Simulation summary

At the PBEsol+DMFT level, the Ta-Pd-Pt compound Ta6PdPt in Pm-3 (+1.6% uniaxial strain along [111]) shows a largest lasting moment of a d shell in the paramagnet of 0.017 μB, a largest instantaneous moment of a d shell of 0.887 μB and a mass enhancement of the quasiparticles of 1.004.
According to r²SCAN, Fe5CoPd2Ni2 in P4/mmm (-2% biaxial strain in the (001) plane) has a volume of 12.1 Å³ per atom.
According to r²SCAN, SrScNi2Ga2 in P-3m1 has a density of 5.634 g/cm³, a mean distance to the nearest neighbour of 2.657 Å, a lattice constant a of 4.257 Å, a lattice constant c of 7.313 Å and a mean distance from the Ni site to its 7 nearest neighbours of 2.609 Å.
At the GGA-PBEsol level, strontium platinum silicide (SrPtSi3) in I4mm shows an elastic constant C33 of 191.4 GPa, an elastic constant C44 of 67.17 GPa, a Poisson's ratio (Hill average) of 0.273, a longitudinal speed of sound in a polycrystal of 5.274 km/s, a transverse speed of sound in a polycrystal of 2.946 km/s and an elastic Debye temperature of 370.6 K. Experiment gives it a Debye temperature of 343 K (polycrystal, calorimetric, low-temperature heat capacity).